Calculated properties

Task: estimate the DFT-PBEsol result for NaCu4S4 (space group P-3m1).
Answer: average DOS within approximately ±0.4 eV of the Fermi level 0.261 states/eV per atom

Experiment gives Al (Fm-3m) a mean surface energy of 1.08 J/m² (polycrystal).
Q: What does DFT-PBEsol give for the (0001) surface of dhcp Al (space group P63/mmc) (7.1 Å film)?
A: The E_surf is 0.93 J/m^2.

Task: estimate the DFT-r2SCAN result for a (110) slab of PtSn4 (space group Ccce, No. 68) (8.4 Å film).
Answer: average DOS within approximately ±0.2 eV of the Fermi level 0.455 states/eV per atom

Q: What does DFT-PBE give for TaNb2WC2 (space group P3m1, No. 156)?
A: The average DOS within approximately ±0.4 eV of the Fermi level is 0.371 states/eV per atom.

Task: estimate the MACE-MPA-0 (machine-learned potential) result for neutral Vac_O (next to 3 Ga and 1 Zn) in MgZnGa4O8 (space group F-43m, No. 216) (28-atom cell, from the pure elements).
Answer: E_form 5.31 eV

Q: What does DFT-PBEsol give for a (11-20) slab of VNbCN (space group P3m1, No. 156) (8.7 Å film)?
A: The WF is 3.96 eV.

Q: What does DFT-PBEsol give for Ga4Al2N5P (space group P3m1, No. 156)?
A: The E_form is -0.71 eV atom⁻¹.

Q: What does PET-MAD-S 1.6 (machine-learned potential) give for Ge3Sn3N8 (space group C2, No. 5)?
A: The incompressibility is 141 GPa.

Task: estimate the vdW-DF-C09 result for a sheet of ZnSiCS (space group R3m) (2 layers) (remark: doubtful).
Answer: WF 3.77 eV

Task: estimate the SCAN result for neutral Li_i in Al4N3P (space group P3m1, No. 156) (32-atom cell).
Answer: average DOS within approximately ±0.4 eV of the Fermi level 0.099 states/eV per atom

Q: What does DFT (LDA) give for a (110) slab of B2 PtAl (13.0 Å film)?
A: The E_surf is 1.40 J/m^2.

Q: What does HSE06@PBE give for a (100) slab of Cd3SeS2 (space group Imm2, No. 44) (4.2 Å film)?
A: The computed minimum direct band gap is 2.924 eV.

Task: estimate the DFT-PBEsol result for Zr8Nb4CN11 (space group P-3m1).
Answer: average DOS within approximately ±0.4 eV of the Fermi level 0.345 states/eV per atom

Experiment gives bulk CrB (orthorhombic, Bf type, Cmcm) a band gap of 0 eV (metallic, no gap).
Task: estimate the DFT-PBEsol result for a (001) slab of orthorhombic CrB (10.1 Å film).
Answer: computed energy gap 0.00 eV

Q: What does DFT-r2SCAN give for neutral Vac_Ti in Zr3TiN4 (space group Pm-3m, No. 221) (32-atom cell, from the pure elements)?
A: The E_form is 1.88 eV.

Q: What does DFT (LDA) give for the (001) surface of PbI2 (space group P42/mnm) (9.5 Å film)?
A: The CBM depth below vacuum is 4.11 eV.

In the lab, CdSe (F-43m) shows a band gap of 1.7 eV (zincblende, 300 K).
Task: estimate the DFT-r2SCAN result for zincblende CdSe.
Answer: computed minimum direct band gap 1.096 eV

Task: estimate the DFT (LDA) result for a neutral Cd-on-Zn antisite (site 1 of 3) in CdZn3S4 (space group P3m1) (32-atom cell, from the pure elements) (remark: doubtful: it includes the strain energy of another functional's geometry).
Answer: E_form 0.29 eV

Q: What does DFT-r2SCAN give for Nb_Zr in C15 ZrCo2 (space group Fd-3m, No. 227) (25% Nb)?
A: The a-axis lattice constant is 6.798 Å, the average distance from the impurity site to the 16 nearest atoms is 2.830 Å and the relative change in volume per atom is -1.777 %.

In the lab, SiC (phase not stated) shows a mean surface energy of 2.8 J/m² (ceramic).
Q: What does PW91 give for a (001) slab of rocksalt SiC (space group Fm-3m, No. 225) (4.1 Å film) (remark: doubtful: it includes the strain energy of another functional's geometry)?
A: The E_surf is 1.36 J/m^2.

Experimentally, GaNbO4 (C2) has a volume of 12.59 Å³/atom (diffraction).
Task: estimate the DFT-PBEsol result for GaNbO4 (space group Cmmm, No. 65).
Answer: mean atomic volume 10.9 Å^3/atom

Q: What does PW91 give for the (110) surface of IrInBi (space group F-43m) (6.8 Å film)?
A: The WF is 4.29 eV.

Task: estimate the DFT-PBEsol result for Co4HfZrSi2Ge2 (space group Amm2, No. 38).
Answer: mean atomic volume 13.7 Å^3/atom

Task: estimate the DFT-r2SCAN result for a (11-20) slab of Ge5C (space group P3m1, No. 156) (3.8 Å film).
Answer: CBM depth below vacuum 4.31 eV

Experiment gives MoO3 (molybdite, Pnma) a formation enthalpy of -745.2 kJ/mol (298 K).
Task: estimate the DFT (LDA) result for MoO3-II.
Answer: E_form -2.26 eV atom⁻¹

Task: estimate the r2SCAN+D3(BJ) result for HfTaSSe3 (space group Cm, No. 8) (remark: doubtful: it includes the strain energy of another functional's geometry).
Answer: E_form -1.28 eV atom⁻¹

When GaP (F-43m) is measured, the band gap is 2.25 eV (zincblende, 300 K).
Q: What does DFT-r2SCAN give for cubic GaP?
A: The computed energy gap is 1.85 eV.

Task: estimate the DFT-r2SCAN result for a (11-20) slab of SnGe (space group R-3m, No. 166) (6.6 Å film, hydrogen-capped).
Answer: CBM depth below vacuum 3.89 eV

Task: estimate the DFT-PBEsol result for O_N (next to 4 Hf, 1 Ti and 1 Zr) in Hf2ZrTiN4 (space group Cmmm, No. 65) (6.25% O).
Answer: average DOS within approximately ±0.4 eV of the Fermi level 0.355 states/eV per atom

Task: estimate the PET-OMat-S (machine-learned potential) result for Mg4PdZn (space group C2/m, No. 12).
Answer: incompressibility 50 GPa

Task: estimate the MACE-MPA-0+D3(BJ) (machine-learned potential) result for a sheet of ZrSn2SeS5.
Answer: enthalpy of mixing from the two-dimensional end members ZrSn2S6 and ZrSn2Se6 of the same structure type -5.673 meV atom⁻¹

Task: estimate the DFT-PBE result for Sb_Si (site 1 of 5) in SnSi5Ge5C (space group Pm, No. 6) (1 in 10).
Answer: average DOS within approximately ±0.4 eV of the Fermi level 0.129 states/eV per atom